## K4ZnAs2 in R-3m
PBE results
mean atomic volume: 37.5 Å³ per atom
expt.: volume = 36.67 Å³/atom (293 K, diffraction)

## InGa2P3 in P3m1
PBEsol results
mean atomic volume: 21.8 Å³ per atom

## TaMo2SnSe3S5 in P3m1
LDA results
mean atomic volume: 19.2 Å³ per atom

## Au5Sb in R32
PET-OMAD-S (machine-learned potential) results
mean atomic volume: 18.1 Å³ per atom

## CaTe2 in Pa-3
r2SCAN results
mean atomic volume: 36.3 Å³ per atom

## Tl3NbS2Se2 in Fmm2
MACE-MPA-0 (machine-learned potential) results
remark: doubtful: it relaxed to a cell whose proportions differ from the given one's by over 8%
mean atomic volume: 30.1 Å³ per atom

## bronze-phase TiO2
PBEsol results
mean atomic volume: 11.9 Å³ per atom
expt.: TiO2 (P42/mnm): volume = 10.39 Å³/atom (300 K, diffraction)

## In2B3N5 in Imm2
PBEsol results
mean atomic volume: 8.9 Å³ per atom

## TaNbWP3 in Amm2
PBE results
mean atomic volume: 15.6 Å³ per atom

## ScGaTa2O8 in Cm
revPBE results
mean atomic volume: 13.4 Å³ per atom

## AlInSc2O6 in Cm
MACE-MPA-0 (machine-learned potential) results
mean atomic volume: 12.0 Å³ per atom

## NbWMo in Fmm2
PBEsol results
mean atomic volume: 16.1 Å³ per atom

## Al6Sb5As in P31m
PBEsol results
mean atomic volume: 28.1 Å³ per atom

## BaSrOI2 in Ima2
PBE+D3 results
mean atomic volume: 33.1 Å³ per atom

## MoSe2 in P2_1/m
LDA results
mean atomic volume: 20.0 Å³ per atom

## Ga in Cmce
PBE results
mean atomic volume: 20.5 Å³ per atom
expt.: volume = 19.59 Å³/atom (diffraction)

## monoclinic CoGe
PET-OMat-S (machine-learned potential) results
mean atomic volume: 13.4 Å³ per atom

## gamma-Fe2SiO4 in Fd-3m
LDA results
mean atomic volume: 9.4 Å³ per atom
expt.: volume = 9.98 Å³/atom (293 K, diffraction)

## Hf3S2Se2Te2 in C2/m
rev-vdW-DF2 results
mean atomic volume: 25.9 Å³ per atom

## HfTiCl8 in P2
optB88-vdW results
mean atomic volume: 25.1 Å³ per atom

## 4H-Ge in P6_3/mmc
PET-MAD-S 1.6+D3(BJ) (machine-learned potential) results
mean atomic volume: 22.7 Å³ per atom
expt.: Ge (Fd-3m): volume = 22.64 Å³/atom (298 K, diffraction)

## KF in Fm-3m
PET-MAD-S 1.6+D3(BJ) (machine-learned potential) results
mean atomic volume: 18.5 Å³ per atom
expt.: volume = 19.11 Å³/atom (diffraction)

## SnGe2O6 in C2/c
PBEsol results
mean atomic volume: 13.5 Å³ per atom

## hcp Zn in P63/mmc
PET-OMAD-S (machine-learned potential) results
mean atomic volume: 14.2 Å³ per atom
expt.: volume = 15.21 Å³/atom (diffraction)